First-principles data

compound & symmetry & functional & result & observed \\
\hline
RbMoO(PO4)Cl & P4/nmm & r²SCAN+U & max. atomic-sphere spin moment m$_{s}$ 0.42 Bohr magnetons & ordered moment 0.53 μB (for Mo, at 1.5 K, by neutron diffraction, on a powder) \\
tetragonal K$_{4}$Mn$_{3}$F$_{12}$ & I4$_{1}$/amd, #141 & r²SCAN+U & max. atomic-sphere spin moment m$_{s}$ 4.17 Bohr magnetons; relative energy of the lowest-lying non-altermagnetic spin structure (lowest altermagnet taken as zero) -25 meV per magnetic atom & - \\
orthorhombic Na$_{2}$AgMnCl$_{5}$ & Cmc2$_{1}$, #36 & r²SCAN+U & max. atomic-sphere spin moment m$_{s}$ 4.43 Bohr magnetons; relative energy of the lowest-lying non-altermagnetic spin structure (lowest altermagnet taken as zero) -0.3 meV per magnetic atom & - \\
K2MnH5 & P4/mmm & DFT (r2SCAN) & max. atomic-sphere spin moment m$_{s}$ 2.83 Bohr magnetons & - \\
monoclinic Sc$_{3}$Fe$_{2}$Si$_{4}$ & C2/m, #12 & DFT (r2SCAN) & max. atomic-sphere spin moment m$_{s}$ 1.66 Bohr magnetons & - \\
Cs4KLiFe2F12 & R-3m & r²SCAN+U & max. atomic-sphere spin moment m$_{s}$ 4.06 Bohr magnetons & - \\
orthorhombic ZrFeB$_{4}$ & Pbam, #55 & DFT (r2SCAN) & max. atomic-sphere spin moment m$_{s}$ 1.44 Bohr magnetons & - \\
Bi2CuPdO6 & P21/c & r²SCAN+U & max. atomic-sphere spin moment m$_{s}$ 0.63 Bohr magnetons; relative energy of the lowest-lying non-altermagnetic spin structure (lowest altermagnet taken as zero) -8.3 meV per magnetic atom & - \\
Fe3CuSb12 & R-3 & DFT (r2SCAN) & max. atomic-sphere spin moment m$_{s}$ 1.62 Bohr magnetons & - \\
tetragonal CrMn$_{2}$ZnN & P4/mmm, #123 & DFT (r2SCAN) & max. atomic-sphere spin moment m$_{s}$ 3.15 Bohr magnetons & - \\
monoclinic YPuO$_{5}$ & C2/c, #15 & r²SCAN+U & max. atomic-sphere spin moment m$_{s}$ 1.10 Bohr magnetons; relative energy of the lowest-lying non-altermagnetic spin structure (lowest altermagnet taken as zero) -2.0 meV per magnetic atom & - \\
orthorhombic FeCo$_{2}$Al$_{8}$ & Immm, #71 & DFT (r2SCAN) & max. atomic-sphere spin moment m$_{s}$ 1.73 Bohr magnetons & - \\